{"formula": "AlIn3P4", "sg": "P-43m", "case": "+1% uniaxial strain along [110]", "xc": "GW (G0W0@PBEsol)", "calculated smallest valence-to-conduction band gap at the same k-point [eV]": 1.744, "experimental value": "AlIn3P4 (alloy, P63mc): band gap 2.05 eV (nanostructure, 300 K, cathodoluminescence)"}
{"formula": "cubic barium zirconium oxide", "case": "+1.2% axial strain in the [111] direction", "xc": "PBEsol", "V/N [Å³/atom]": 14.8, "experimental value": "unstrained BaZrO3 (Pm-3m): volume 14.73 Å³/atom (diffraction)"}
{"formula": "Pd8PI", "sg": "P-4", "xc": "PET-OMat-S (machine-learned potential)", "V/N [Å³/atom]": 16.5}
{"formula": "Ga8TeSe7", "sg": "P3m1", "case": "ε_biax = -2.4% in the (0001) plane, all other strains zero", "xc": "PBE+D3(BJ)", "effective mass of electrons [m₀]": 0.33}
{"formula": "W3MoS2Se6", "sg": "P3m1", "case": "-1.2% axial strain in the [11-20] direction", "xc": "GFN1-xTB (tight binding)", "V/N [Å³/atom]": 18.3}
{"formula": "Ba2ZrSnO6", "sg": "P4/mmm", "case": "+3% axial strain in the [001] direction", "xc": "HSE06@PBE", "calculated smallest valence-to-conduction band gap at the same k-point [eV]": 4.008, "experimental value": "unstrained BaZr0.5Sn0.5O3 (alloy, Pm-3m): band gap 4.2 eV (UV-vis diffuse reflectance at room temperature)"}
{"formula": "PbB2SiO6", "sg": "R-3", "xc": "PW91", "effective mass of electrons [m₀]": 1.38}
{"formula": "orthorhombic Ca3Mn2O7", "sg": "Cmc21", "case": "+3% [001] uniaxial strain, lateral dimensions fixed", "xc": "mBJ", "net magnetization [μB per atom]": 0.50}
{"formula": "InGaPAs", "sg": "Pmm2", "xc": "r²SCAN", "V/N [Å³/atom]": 24.2}
{"formula": "cubic diamond (carbon)", "xc": "LDA", "Hill shear modulus [GPa]": 550.7, "modulus of elasticity (Hill average) [GPa]": 1183, "stiffness matrix element C11 [GPa]": 1109, "stiffness matrix element C12 [GPa]": 140.7, "stiffness matrix element C44 [GPa]": 600.1, "experimental value": "shear modulus 511.1 GPa (diamond, single crystal, unrelaxed, resolved on {111}<110> slip system, from measured elastic constants), Young's modulus 1180 GPa (diamond, polycrystal, CVD), C11 1079 GPa (single crystal, 300 K), C12 124 GPa (cubic, single crystal), C44 576 GPa (diamond, single crystal, 298 K, adiabatic)"}
{"formula": "zinc-blende cadmium(II) selenide", "case": "+1.5% axial strain in the [001] direction", "xc": "PBE", "strain energy [meV per atom]": 0.468, "uniaxial stress σ (positive in tension) [GPa]": 0.386}
{"formula": "defect chalcopyrite HgAl2Se4", "case": "+3% (110) biaxial strain", "xc": "MACE-MPA-0 (machine-learned potential)", "V/N [Å³/atom]": 28.1, "experimental value": "unstrained HgAl2Se4 (I-4): volume 24.99 Å³/atom (diffraction)"}
{"formula": "SnSi3O8", "sg": "Immm", "xc": "PBEsol", "calculated energy gap [eV]": 3.33}
{"formula": "Ga6Se5S", "case": "atomically thin sheet", "xc": "PBEsol", "remark": "doubtful", "electron affinity (EA) [eV]": 3.79}
{"formula": "K2TaNbO6", "sg": "R3m", "case": "-2.25% (0001) biaxial strain", "xc": "r²SCAN", "remark": "doubtful", "m_h* (harmonic average over directions) [m₀]": 1.427}
{"formula": "B3NP2", "sg": "P3m1", "xc": "LDA", "remark": "doubtful: it includes the strain energy of another functional's geometry", "E_f [eV/atom]": -0.35}